Calculated properties

At the r²SCAN level, W substituting for Y in YVO4 (I41/amd) (1 in 6) (remark: doubtful) shows a total magnetic moment per cell of 2.877 μ_B and a largest on-site spin moment of 1.158 μ_B.

At the r²SCAN level, a (010)-oriented surface of CuLa₆Se₅ (#12) (12.7-Å-thick slab) shows a computed band gap of 0.00 eV.

At the PBEsol level, Ti_Nb (site 1 of 3) in Ga₆Nb₁₀C (#162) (1 of 30 replaced) shows a D(E) averaged from about 0.4 eV below to about 0.4 eV above EF of 0.588 states/eV per atom.

At the PBEsol level, the (010) surface of CrFe2Rh3 (Cmmm) (5.6 Å film) (remark: doubtful) shows a vacuum work function of 4.90 eV.

At the r²SCAN level, Br substituting for S (site 4 of 4) in Pb2SnS2Se (Pm) (1 in 8) shows a computed gap between the highest occupied and lowest unoccupied levels of 0.000 eV.

According to PET-OMat-S (machine-learned potential), corundum-type V₂O₃ (#167) has a V/N of 10.7 A^3/atom. Experiment gives it a volume of 9.91 Å³/atom (diffraction).

At the PBEsol level, the (100) surface of SrPdZnGe2 (I-4m2) (8.5 Å film) shows a vacuum work function of 3.85 eV.

According to HSE06, a (110)-oriented surface of Nb₉Ta (#123) (4.6-Å-thick slab) (remark: doubtful: it includes the strain energy of another functional's geometry) has a surface energy of 2.31 J m-2.

According to PBEsol, Cd substituting for Si in diamond cubic Si (Fd-3m) (1 in 54) (remark: doubtful) has an energy of substitution of 2.08 eV.

At the LDA level, the (010) surface of LaZn2GaGe (Imm2) (4.3 Å film) shows a vacuum work function of 4.38 eV.

According to r²SCAN, In_Hf (next to 6 S) in a sheet of SnHf₂S₅Se (1 of 6 replaced) (remark: doubtful) has a vacuum work function of 6.77 eV.

According to PET-MAD-S 1.6 (machine-learned potential), a neutral La-on-Sc antisite (next to 12 Al and 4 Sc) in LaSc3Al8 (Cm) (36-atom cell, from the pure elements) has a ΔEf of 0.34 eV.

According to MACE-MPA-0 (machine-learned potential), YNbN2O (Pmc21) has a GH of 46.56 GPa, a VRH-averaged elastic modulus E of 123.5 GPa, a Poisson's ratio νH in the Hill approximation of 0.326, a vL (polycrystal) of 5.692 km/s, a vt (polycrystal) of 2.892 km/s and a Debye temperature (elastic) of 405.6 K.

At the LAK level, Hg₃CdCa₄Ge₄ (#121) (remark: doubtful: it includes the strain energy of another functional's geometry) shows a ΔH_mix relative to CaHgGe (P4/nmm) and CaCdGe (P4/nmm) of 1.365 meV atom⁻¹.

At the rev-vdW-DF2 level, a neutral La vacancy (next to 3 S and 3 Te) in La8GeTe4S3 (R-3m) (32-atom cell, from the pure elements) (remark: doubtful: it includes the strain energy of another functional's geometry) shows a ΔEf of 2.38 eV.

At the HSE06 level, CaNi4Sb2 (I4/mcm) (remark: doubtful: it includes the strain energy of another functional's geometry) shows a ΔEf of -0.44 eV per atom.